Simulation summary

rhombohedral Y2GeBr2 in R-3m | rVV10 (remark: without LO-TO splitting) | highest phonon wavenumber at q = 0 (without LO–TO splitting) 217 cm^-1
Ti2N2O in I4/mmm | HSE06 (remark: without LO-TO splitting) | highest phonon wavenumber at q = 0 (without LO–TO splitting) 783 cm^-1
orthorhombic Pb2Sb2O4BrCl in Amm2, -0.8% [001] uniaxial strain | r2SCAN (remark: without LO-TO splitting) | highest phonon wavenumber at q = 0 (without LO–TO splitting) 569 cm^-1
tetragonal IrNi4 in I4/m | PBEsol (remark: without LO-TO splitting) | highest phonon wavenumber at q = 0 (without LO–TO splitting) 270 cm^-1
cubic Rh3Ir in Pm-3m, +3% strain along [001], no Poisson relaxation | PET-OMat-S (machine-learned potential) (remark: without LO-TO splitting) | highest phonon wavenumber at q = 0 (without LO–TO splitting) 200 cm^-1
Sc4In3N7 in R3m, -4.5% uniaxial strain along [0001] | r2SCAN (remark: without LO-TO splitting) | highest phonon wavenumber at q = 0 (without LO–TO splitting) 655 cm^-1
cubic KAg3ZrSe4 in P-43m | HSE06 (remark: without LO-TO splitting) | highest phonon wavenumber at q = 0 (without LO–TO splitting) 283 cm^-1
cubic perovskite CsMgCl3 | BLYP (remark: without LO-TO splitting) | highest phonon wavenumber at q = 0 (without LO–TO splitting) 180 cm^-1
tetragonal Ba2CdWO6 in I4/m, pressurized to 6 GPa | r²SCAN+D3(BJ)-ATM (remark: without LO-TO splitting) | highest phonon wavenumber at q = 0 (without LO–TO splitting) 871 cm^-1; vs experimental value: Ba2CdWO6 (Fm-3m) at ambient pressure: highest zone-centre phonon = 845 cm⁻¹ (powder, Raman)
C40 MoSi2, shear strain of +5.4% between the [1-100] and [0001] directions | r2SCAN (remark: doubtful: differences from other cells or methods may come from unequal k-meshes, smearings or other settings; without LO-TO splitting) | highest phonon wavenumber at q = 0 (without LO–TO splitting) 422 cm^-1; vs experimental value: unstrained MoSi2 (I4/mmm): highest zone-centre phonon = 440 cm⁻¹ (Raman scattering)
tetragonal Hf4RhIn in P4/mmm, ε_biax = +1.2% in the (001) plane | PBEsol (remark: without LO-TO splitting) | highest phonon wavenumber at q = 0 (without LO–TO splitting) 170 cm^-1
loellingite FeAs2 | HSE06 (remark: without LO-TO splitting) | highest phonon wavenumber at q = 0 (without LO–TO splitting) 367 cm^-1
monoclinic TiSnSe4 in C2/m, (100) plane strained biaxially by +2.4%, remaining dimensions unchanged | rVV10 (remark: without LO-TO splitting) | highest phonon wavenumber at q = 0 (without LO–TO splitting) 239 cm^-1
ZnIn2S2Se2 in P1, at 6 GPa | PBEsol (remark: without LO-TO splitting) | highest phonon wavenumber at q = 0 (without LO–TO splitting) 339 cm^-1
tetragonal Tl4BiSb3 in I4/mmm, in the unit cell of In4BiSb3 | HSE06+D3(BJ) (remark: without LO-TO splitting) | highest phonon wavenumber at q = 0 (without LO–TO splitting) 110 cm^-1
trigonal Pd2CuSn2 in P-3m1, in the unit cell of Pd2AgSn2 | PET-OMat-S (machine-learned potential) (remark: without LO-TO splitting) | highest phonon wavenumber at q = 0 (without LO–TO splitting) 176 cm^-1
tetragonal Ti3Si in I4/mmm, in the unit cell of Ti3Ge | HSE06 (remark: without LO-TO splitting) | highest phonon wavenumber at q = 0 (without LO–TO splitting) 325 cm^-1
tetragonal Ti3Se2 in I4/mmm, in the unit cell of Hf3Se2 | r²SCAN+rVV10 (remark: without LO-TO splitting) | highest phonon wavenumber at q = 0 (without LO–TO splitting) 336 cm^-1
orthorhombic Sc4Zn3AgSn4 in Imm2 | r2SCAN (remark: without LO-TO splitting) | highest phonon wavenumber at q = 0 (without LO–TO splitting) 227 cm^-1
tetragonal Ga3BN2P2 in P-4m2 | LDA (remark: without LO-TO splitting) | highest phonon wavenumber at q = 0 (without LO–TO splitting) 718 cm^-1
Ca2Zn3 in P-3m1 | vdW-DF-cx (remark: without LO-TO splitting) | highest phonon wavenumber at q = 0 (without LO–TO splitting) 251 cm^-1
monoclinic Cu2In in C2/c | HSE06 (remark: without LO-TO splitting) | highest phonon wavenumber at q = 0 (without LO–TO splitting) 201 cm^-1
In2PSb in Cm | PBEsol (remark: without LO-TO splitting) | highest phonon wavenumber at q = 0 (without LO–TO splitting) 308 cm^-1
tetragonal BeZnSi2As4 in I-4 | r2SCAN (remark: without LO-TO splitting) | highest phonon wavenumber at q = 0 (without LO–TO splitting) 509 cm^-1
orthorhombic InAlPBi in Pmc2_1 | PBEsol (remark: without LO-TO splitting) | highest phonon wavenumber at q = 0 (without LO–TO splitting) 370 cm^-1
rhombohedral CaMgAsCl in R-3m, pressurized to 6 GPa | HSE06+D3 (remark: without LO-TO splitting) | highest phonon wavenumber at q = 0 (without LO–TO splitting) 328 cm^-1
monoclinic AlSiTe3 in C2/m | r²SCAN+rVV10 (remark: without LO-TO splitting) | highest phonon wavenumber at q = 0 (without LO–TO splitting) 503 cm^-1
cubic PdCoIn2 in Fm-3m | HSE06 (remark: without LO-TO splitting) | highest phonon wavenumber at q = 0 (without LO–TO splitting) 158 cm^-1
rhombohedral CdHgZn2S4 in R3m, -4.5% [11-20] uniaxial strain | HSE06 (remark: without LO-TO splitting) | highest phonon wavenumber at q = 0 (without LO–TO splitting) 336 cm^-1
cubic Na2PbZnF6 in Fm-3m | r2SCAN (remark: without LO-TO splitting) | highest phonon wavenumber at q = 0 (without LO–TO splitting) 521 cm^-1
monoclinic SnCd5S2Te4 in Cm | PET-OMAD-S (machine-learned potential) (remark: without LO-TO splitting) | highest phonon wavenumber at q = 0 (without LO–TO splitting) 185 cm^-1
monoclinic YAgSe2 in C2/m, ε_biax = -0.5% in the (010) plane | PBEsol (remark: without LO-TO splitting) | highest phonon wavenumber at q = 0 (without LO–TO splitting) 204 cm^-1